orthorhombic AlB5P6 (space group Amm2, no. 38) | PBE+D3(BJ) | density of states within about 0.4 eV of the Fermi level 0.064 states/eV per atom
tetragonal KNa2AgO2 (space group I4mm, no. 107) | PBEsol+D4 | lowest optical phonon at the zone centre (negative if imaginary) 86.80 cm⁻¹
SiO2 (space group P6222), -1.5% biaxial strain in the (11-20) plane | DFT-PBEsol | volume 13.6 Å³ per atom; vs experiment: unstrained SiO2 (P6222): volume = 13.23 Å³/atom (diffraction)
tetragonal ordered Sn0.25Si0.75O2 (space group P-4m2, no. 115) | PBE0@PBE | calculated band gap 6.30 eV
tetragonal ordered Sn0.25Si0.75 (space group P-4m2, no. 115) | rSCAN | calculated band gap 0.39 eV
rhombohedral Fe7O8 (space group R-3m, no. 166), -4.5% uniaxial strain along [0001] | DFT-PBEsol | density of states within about 0.4 eV of the Fermi level 0.825 states/eV per atom | spin polarisation near the Fermi level -11.12 % | largest spin moment on one atom 3.496 μB | energy relative to the unstrained cell 8.689 meV/atom | uniaxial stress, positive in tension -5.591 GPa
tetragonal CsCdIBr2 (space group P4/mmm, no. 123) | DFT (r2SCAN) | electron effective mass 0.16 electron masses
monoclinic ordered Sn0.125Ge0.875Se0.625Te0.375 (space group Pm, no. 6) | DFT (LDA) | calculated smallest direct gap 0.573 eV
trigonal VWCO (space group P3m1, no. 156) | DFT-PBE | lowest optical phonon at the zone centre (negative if imaginary) 87.78 cm⁻¹
ZrTe2 (space group P-3m1) | hybrid DFT (HSE06) | calculated band gap 0.00 eV
8H-ZnS, -1.5% biaxial strain in the (10-10) plane | HSE03 | calculated smallest direct gap 3.091 eV; vs experiment: unstrained ZnS (8H, P63mc): band gap = 3.83 eV
cubic perovskite SrNbO3 (space group Pm-3m, no. 221) | WC | volume 13.0 Å³ per atom; vs experiment: SrNbO3 (Pnma): volume = 13.07 Å³/atom (diffraction)
tetragonal rutile SnO2, -0.8% uniaxial strain along [001] | MACE-MPA-0 (machine-learned potential) | volume 12.5 Å³ per atom; vs experiment: unstrained SnO2 (P42/mnm): volume = 11.91 Å³/atom (diffraction)
hexagonal Cu2Cd5 (space group P6_3/mmc, no. 194) | DFT-PBE | lattice constant a 8.364 Å | lattice constant c 8.816 Å | density 8.569 g/cm³ | mean distance to the nearest neighbour 2.696 Å | shortest distance from Cu to its first shell of neighbours 2.632 Å | longest distance from Cu to its first shell of neighbours 3.151 Å
rhombohedral Au3TaSe3S (space group R3m, no. 160) | SevenNet-l3i5 (machine-learned potential) | volume 30.4 Å³ per atom
rhombohedral ordered Ga0.8Al0.2P0.2As0.8 (space group R3m, no. 160), +1% biaxial strain in the (0001) plane | GFN1-xTB (tight binding) | volume 23.5 Å³ per atom